## Y6InAlN8 in No. 12, C_N (site 3 of 4), 6.25% C doping
GGA-PBEsol results
a-axis length: 21.67 angstrom
unit cell dimension b: 3.416 angstrom
lattice parameter c: 5.863 angstrom
average bond length at the dopant site (6 nearest neighbors): 2.378 angstrom
volume change per atom: 1.350 %

## Pd2Ni3 in No. 12, (001) surface, film thickness 10.9 Å
SevenNet-l3i5 (machine-learned potential) results
γ_surf: 2.0 J m⁻²

## HfSSe in No. 156, v_Se[0] (site 2 of 3), vs. pure elements, 36 atoms/cell
LDA results
remark: doubtful: it includes the strain energy of another functional's geometry
formation energy E_f: 3.9 eV

## Ga2PAs in No. 26, (110) surface, film thickness 3.4 Å
PW91 results
remark: doubtful: it includes the strain energy of another functional's geometry
γ_surf: 0.4 J m⁻²

## Ba5SrO6 in No. 12, v_O[0] (next to 4 Ba and 2 Sr), simulation box of 24 atoms
GGA-PBEsol results
remark: doubtful: the moment doesn't fit the electron count, so bands are partly filled on this k-mesh
net μ_spin per cell: 1.008 μ_B
largest atomic spin magnetic moment: 0.039 μ_B

## hexagonal nickel monoselenide, (10-10) surface, film thickness 6.3 Å
BLYP results
γ_surf: 0.3 J m⁻²

## HfZrGeSiO8 in No. 82
GGA-PBE results
single-crystal elastic constant C44: 69.09 GPa
largest normal-mode wavenumber at the simulation cell's Brillouin-zone center: 815.5 cm^-1
excess enthalpy over a mechanical mixture of I-4 Hf2GeSiO8 and I-4 Zr2GeSiO8: 0.335 meV atom⁻¹
Poisson's ratio (Voigt–Reuss–Hill average): 0.318
polycrystalline longitudinal sound velocity: 7.091 km/s
polycrystalline shear wave velocity: 3.665 km/s

## EuPd2Si2 in No. 139
GGA-PBE results
total magnetic moment per atom: 1.4 μ_B/atom

## LaMn2Si2 in No. 139
GGA-PBE results
mean atomic volume: 17 Å3/atom
experiment: volume 18.03 Å³/atom (diffraction)

## HfSnO4 in No. 8, Hf_Sn[0] (site 2 of 2), vs. pure elements, 36 atoms/cell
SevenNet-0+D3(BJ) (machine-learned potential) results
formation energy E_f: -5.7 eV

## Ta2NbCN2 in Amm2, (010) surface, 18.5 Å film
MACE-MPA-0 (machine-learned potential) results
γ_surf: 2.5 J m⁻²

## GeSiCSn in No. 160, (11-20) surface, film thickness 3.7 Å
optB86b-vdW results
electron affinity χ: 4.2 eV

## GaAl4As5 in No. 160, (11-20) surface, film thickness 6.1 Å
PBE+D3(BJ) results
ionization energy: 5.4 eV

## HfZrS4 in P2/m, sheet, 2 layers
LDA results
ionization energy: 6.5 eV

## Sb4Se3Te3 in No. 2, Sn_Sb (next to 2 Se and 4 Te), 1 in every 12 substituted
PBE+D3(BJ) results
theoretical E_gap (HOMO-LUMO): 0.000 eV

## Mg3ZnO4 in No. 10, Al_Zn, 1 in every 4 substituted
r²SCAN results
ΔE_sub: -0.7 eV